{"compound": "rock salt ILi", "expt.": "ILi (Fm-3m): highest zone-centre phonon = 144 cm⁻¹ (film, far-infrared transmission)", "method": "PBE+D3(BJ)", "remark": "without LO-TO splitting", "highest-frequency Γ mode without LO–TO splitting [cm⁻¹]": 154}